## AsP, two-dimensional crystal, biaxial strain ε_∥ = -0.75%
HSE06@PBE results
computed min. direct gap: 1.247 eV

## orthorhombic PbGeSSe (Pmc21), ε_biax = -1% in the (010) plane
LAK results
remark: doubtful: it relaxed to a cell whose proportions differ from the given one's by over 8%
computed min. direct gap: 1.622 eV

## W2S3Se (P3m1), at 1.5 GPa
GGA-PBE results
computed min. direct gap: 1.392 eV

## monoclinic ScMgSe2I (P2/m)
GW (G0W0@PBE) results
computed min. direct gap: 2.488 eV

## B1 CsCl, +1% strain along [111], no Poisson relaxation
HSE06@PBE results
computed min. direct gap: 6.317 eV
lab value: unstrained CsCl (Pm-3m): band gap 8.1 eV

## monoclinic ordered Ga0.5Al0.5As (Cm)
GGA-PBEsol results
computed min. direct gap: 1.111 eV

## monoclinic Al6P2As3Sb (Cm), using the Ga6P2As3Sb cell parameters
HSE06 results
computed min. direct gap: 1.785 eV

## orthorhombic PbLi2O3 (Cmc21)
HSE06@PBE results
computed min. direct gap: 2.531 eV

## hexagonal ordered Na0.5Li0.5S (P63/mmc)
GGA-PBEsol results
computed min. direct gap: 1.392 eV

## monoclinic ordered In0.5Ga0.5AlS3 (Cm)
HSE06@PBE results
computed min. direct gap: 2.345 eV

## rhombohedral Al2GaScO6 (R3), ε_biax = +3% in the (0001) plane
LDA results
computed min. direct gap: 3.447 eV

## rhombohedral GaInO3 (R-3), ε_biax = -1% in the (0001) plane
GGA-PBE results
computed min. direct gap: 1.726 eV
lab value: unstrained GaInO3 (β-Ga2O3 type, C2/m): band gap 3.3 eV (approximate)

## ordered SnS0.5Te0.5, two-dimensional crystal, biaxial strain ε_∥ = +4%
HSE06@PBE results
computed min. direct gap: 1.101 eV

## GaAl5Sb6 (Cm)
r²SCAN results
computed min. direct gap: 1.183 eV

## trigonal ZnCd2Se3 (P3m1), ε_biax = -0.75% in the (11-20) plane
GGA-PBEsol results
computed min. direct gap: 0.569 eV
lab value: unstrained ZnCd2Se3 (alloy, P63mc): band gap 1.99 eV (295 K, photoluminescence)

## Ga3AlP2As2 (Cm)
GGA-PBEsol results
computed min. direct gap: 0.956 eV

## monoclinic ordered Hf0.5Zr0.5O2 (Pc)
RPBE results
computed min. direct gap: 3.926 eV

## hexagonal BiBaNa (P-62m)
HSE06@PBE results
computed min. direct gap: 0.966 eV

## orthorhombic ordered CdS0.4Se0.4Te0.2 (Imm2)
HSE06@PBE results
computed min. direct gap: 1.088 eV

## γ-GaSe (R3m), ε_biax = +2% in the (0001) plane
PBE0@PBE results
remark: doubtful: the step to a band edge, which was taken from another method's bands, may not hold here
computed min. direct gap: 1.205 eV
lab value: unstrained GaSe (R3m): band gap 2.1 eV (Photoluminescence)

## AlB3N4 (Imm2)
GFN1-xTB (tight binding) results
remark: doubtful: it relaxed to a cell whose proportions differ from the given one's by over 8%
computed min. direct gap: 1.393 eV

## orthorhombic HfSiO4 (Cmmm)
GGA-PBEsol results
computed min. direct gap: 1.795 eV

## trigonal ordered Ga0.5Al0.5N (P3m1)
HSE06@PBE results
computed min. direct gap: 4.071 eV

## KNaTaNbO6 (Pmmm)
HSE06@PBE results
computed min. direct gap: 3.755 eV